Simulation summary

Formula  Symmetry  Functional  Remark  Magnetic moment per atom [μB per atom]  expt.
IrFeMn4  No. 2  r²SCAN  the magnetic order is undecided  0.00  -
Cr3P  Pm-3n  PBE  -  0.00  -
Pu2O3  No. 164  r²SCAN  the magnetic order is undecided  0.00  -
W3TaO8  No. 156  r²SCAN  -  0.00  -
Mn2Sr3O8  No. 44  r²SCAN+U  -  0.31  -
HgMgRb2F6  No. 123  r²SCAN  -  0.00  -
Pa2CoO6  No. 15  r²SCAN+U  -  0.00  -
Pa2SiO7  No. 23  r²SCAN  -  0.00  -
Cu3Ir2Sr  No. 65  r²SCAN  -  0.00  -
TcMnBr6  No. 149  r²SCAN+U+rVV10  -  0.00  -
PbCl2  No. 225  r²SCAN+rVV10  -  0.00  -
FeOF  Cmmm  r²SCAN+U  -  0.00  -
Fe2Cs2O3Se  No. 187  r²SCAN  -  0.00  -
Rh3TmSi2  No. 74  r²SCAN  4f moments left out  0.00  -
CoSrO3  No. 127  r²SCAN  -  0.62  CoSrO3 (cubic perovskite, Pm-3m): saturation moment per atom = 0.5 μB
WNbKO6  No. 46  r²SCAN+rVV10  -  0.00  -
PbLiF3  No. 161  PBE  -  0.00  -
SnAl2Te4  No. 79  r²SCAN+rVV10  -  0.00  -
double perovskite TaInCa2O6  -  HSE06  -  0.00  -
Al2NiY  No. 63  r²SCAN  -  0.00  -
ScMg2H7  I4/mmm  r²SCAN  -  0.00  -
Fe3Li5F12  No. 1  r²SCAN+U  the magnetic order is undecided  0.25  -
AgCaAs  No. 189  r²SCAN  -  0.00  -
TiNb3S6  P6322  PBE  -  0.10  -